* BaCaF4 [R-3m], on the lattice of SrCaF4: DFT-PBE (remark: doubtful) electron effective mass 0.53 electron masses
* zinc-blende BeSe [F$\bar{4}$3m]: DFT-PBEsol mean electronic relative permittivity 6.120, long-wavelength refractive index (mean over directions) 2.474, birefringence (extraordinary less ordinary index) 0.000; vs experimental value: electronic permittivity 6.1
* GeSi$_{2}$N$_{4}$ [P2$_{1}$/m], +2% [010] uniaxial strain: PET-OMat-S (machine-learned potential) volume 11 Å³ per atom
* ZnGa$_{2}$S$_{4}$ [C2]: DFT-PBEsol (remark: doubtful) mean distance to the nearest neighbour 2.307 Å
* Ga$_{4}$PAsSb$_{2}$ [Pm], +1.2% [100] uniaxial strain: DFT-PBEsol energy relative to the unstrained cell 0.760 meV/atom, uniaxial stress, positive in tension 0.771 GPa
* WIr$_{3}$O$_{8}$ [R$\bar{3}$], biaxially strained by +2.4% in the (0001) plane: DFT-PBEsol strain normal to the (0001) plane -3.734 %
* PtCu3Sn4 [P2/m], -1% biaxial strain in the (010) plane: DFT-PBE (remark: doubtful) density of states within about 0.2 eV of the Fermi level 0.349 states/eV per atom, energy relative to the unstrained cell 1.201 meV/atom
* YPtGa [P$\bar{6}$2m]: PET-OMat-S (machine-learned potential) (remark: without LO-TO splitting) highest zone-center phonon 195 cm⁻¹
* InGa2Al3P6 [Pm], +1.5% biaxial strain in the (010) plane, other dimensions held: HSE06@PBE calculated smallest direct gap 2.178 eV
* Ga$_{3}$PSb$_{2}$ [P3m1], +1% [11$\bar{2}$0] uniaxial strain: DFT-PBEsol lattice constant a 4.168 Å, lattice constant c 10.21 Å, density 5.194 g/cm³, mean distance to the nearest neighbour 2.497 Å, shortest distance from Sb to its first shell of neighbours 2.592 Å, longest distance from Sb to its first shell of neighbours 2.651 Å
* hexagonal Lu$_{2}$O$_{3}$: PET-OMat-S (machine-learned potential) elastic constant C44 84.66 GPa, Poisson's ratio (Hill average) 0.367, longitudinal speed of sound in a polycrystal 4.582 km/s, transverse speed of sound in a polycrystal 2.101 km/s, elastic Debye temperature 302.4 K; vs experimental value: Lu2O3 (Ia-3): Poisson's ratio 0.3 (ceramic); Lu2O3 (Mn2O3 type, Ia-3): longitudinal speed of sound 5.073 km/s (polycrystal, 293 K, 96% dense, resonance), transverse speed of sound 2.772 km/s (polycrystal, 293 K, 96% dense, resonance), Debye temperature 376.1 K (polycrystal, 293 K, from elastic constants, 96% dense)
* Mg4TiN4 [P-43m]: DFT-PBE static dielectric constant 16
* beta1-NiZn [P4/mmm]: DFT (LDA) density of states within about 0.2 eV of the Fermi level 0.294 states/eV per atom, mean Fermi velocity 7.550 10⁵ m/s
* EuCo$_{2}$Al$_{9}$ [P6/mmm], +4.5% [1$\bar{1}$00] uniaxial strain: MACE-MPA-0 (machine-learned potential) volume 18 Å³ per atom; vs experimental value: unstrained EuCo2Al9 (P6/mmm): volume 17.40 Å³/atom (293 K, diffraction)
* ordered Ge$_{0.25}$Si$_{0.75}$O$_{2}$ [Cmmm], biaxially strained by +1.6% in the (001) plane: PET-OMAD-S (machine-learned potential) volume 8 Å³ per atom
* Hf3GeO8 [P2/m]: MACE-MPA-0 (machine-learned potential) formation energy -3.2 eV per atom
* NiAs-type NbS, biaxially strained by +2% in the (0001) plane: MS2 volume 16 Å³ per atom; vs experimental value: unstrained NbS (P63/mmc): volume 15.42 Å³/atom (diffraction)
* GeZrO$_{4}$ [P$\bar{4}$m2]: SevenNet-l3i5 (machine-learned potential) formation energy -2.2 eV per atom
* ordered GeS$_{0.5}$Se$_{0.5}$ [Pmn2$_{1}$]: DFT (LDA) electron effective mass 0.20 electron masses
* CoCuAl [P3m1]: EAM (force field) (remark: doubtful: it relaxed to a cell whose proportions differ from the given one's by over 8%) elastic constant C44 25.59 GPa, Poisson's ratio (Hill average) 0.338, longitudinal speed of sound in a polycrystal 4.414 km/s, transverse speed of sound in a polycrystal 2.186 km/s, elastic Debye temperature 309.8 K
* HfSi4CGe4 [R3m]: AM05 volume 19 Å³ per atom
* Cs2Sn2Cl3Br3 [Pmm2], -1.2% biaxial strain in the (001) plane: DFT (r2SCAN) hole mass (harmonic mean over directions) 0.110 m_e, energy relative to the unstrained cell 1.068 meV/atom, mean in-plane stress, positive in tension -0.386 GPa
* zinc-blende CdO: rSCAN calculated band gap 0.0 eV; vs experimental value: CdO (Fm-3m): optical gap 2.1 eV (mostly optical gaps, may exceed electronic gap)
* Nb$_{2}$RuIrO$_{8}$ [Cmmm]: SevenNet-0 (machine-learned potential) (remark: without LO-TO splitting) highest zone-center phonon 630 cm⁻¹